compound  space group  system  theory  remark  mean atomic volume [Å³/atom]  observed
ordered Sc0.4In0.4Al0.2N  R3m  -  PBEsol  -  11.2  -
Pd-Pb compound PdPb3  Pmmn  -  PBEsol  -  25.8  -
LiCuAg3Zn4  Imm2  +0.5% biaxial strain in the (010) plane  PET-OMat-S (machine-learned potential)  -  15.4  -
hafnium orthosilicate (HfSiO4)  I4_1/amd  uniaxially strained by -0.5% along [001]  MACE-MPA-0 (machine-learned potential)  -  11.0  unstrained HfSiO4 (I41/amd): volume 10.73 Å³/atom (diffraction)
C18H16N2O4  P-1  biaxial ε_∥ = -1%, (100) plane  rVV10  -  9.2  unstrained C18H16N2O4 (P-1): volume 9.92 Å³/atom (293 K, diffraction)
Nb-W compound Nb5W4  P-3m1  -  PBEsol  -  16.5  -
K2CuC2O6  Fdd2  at 9 GPa  HSE06  -  11.9  K2CuC2O6 (Fdd2) at ambient pressure: volume 14.11 Å³/atom (diffraction)
CuWS2Se2  P-3m1  -  rev-vdW-DF2  -  18.1  -
In2AlPAs2  P3m1  3 GPa  PBEsol  -  24.4  -
TaNbWMo  P4/nmm  -  PBEsol  -  16.4  -
Zr4CoNi3Ge4 (zirconium cobalt nickel germanide)  I-42m  -  PET-OMat-S (machine-learned potential)  -  16.0  -
B2 CuZr  -  -  PBEsol  -  16.8  -
LaAuSbBi  Pmm2  uniaxially strained by -1% along [001]  PET-OMAD-S (machine-learned potential)  -  26.0  -
Mn-Fe-Pt-Ni compound MnFe3PtNi  Pmm2  -  r2SCAN  doubtful  12.9  -
NiRe2O8  P-3  spins parallel  LDA  -  14.0  -
ordered ZnGa0.5Al0.5  C2/m  -  PET-MAD-S 1.6 (machine-learned potential)  -  15.5  -
Ba3MoSe6 (barium molybdenum selenide)  C2/m  -  PBEsol  -  29.5  -
rocksalt zirconium mononitride  Fm-3m  -  vdW-DF  -  12.5  volume 11.99 Å³/atom (diffraction)
ordered Cd0.625Hg0.375Se0.75Te0.25  R3m  uniaxially strained by -1.5% along [1-100]  r2SCAN  -  30.5  -
Ca-Pt-Pd compound CaPtPd2  P4/mmm  -  HSE06  -  17.1  -
HfVSnS6 (hafnium vanadium tin sulfide)  P3m1  ISPIN = 1  rev-vdW-DF2  -  20.7  -
Y-Mn-Co compound YMn2Co2  I4/mmm  -  MACE-MPA-0 (machine-learned potential)  not the ground state  15.5  -
Sn4HgSeTe4  I4mm  -  PET-OMAD-S (machine-learned potential)  -  29.4  -
Mo3ReSe4Te4  Pm  -  r²SCAN+rVV10  -  23.0  -
Mn-Fe-Co-Ni compound MnFeCoNi  Pmmm  -  PET-OMat-S (machine-learned potential)  -  10.8  -
ordered Ta0.5Nb0.5Pd2  Cmmm  biaxial ε_∥ = +2%, (001) plane  MACE-MPA-0 (machine-learned potential)  -  16.8  -
nevskite (bismuth monoselenide)  P-3m1  uniaxially strained by +1.5% along [1-100]  vdW-DF3-opt1  -  29.4  unstrained BiSe (Fm-3m): volume 26.87 Å³/atom (diffraction)
RbLuS2 (rubidium lutetium sulfide)  P6_3/mmc  -  r2SCAN  -  26.2  RbLuS2 (R-3m): volume 26.25 Å³/atom (293 K, diffraction)
ordered YAs0.5Sb0.5  P6_3/mmc  -  PET-MAD-S 1.6 (machine-learned potential)  -  27.6  -
Ti2CdI4 (titanium cadmium iodide)  C2/m  biaxial ε_∥ = +0.8%, (001) plane  PBEsol  -  32.5  -
BaCu2O2 (barium copper oxide)  I4_1/amd  uniaxially strained by -1% along [100]  PBEsol  -  16.0  unstrained BaCu2O2 (I41/amd): volume 16.48 Å³/atom (diffraction)
YTaS4 (yttrium tantalum sulfide)  P2/m  -  HSE06+D3(BJ)  -  21.6  -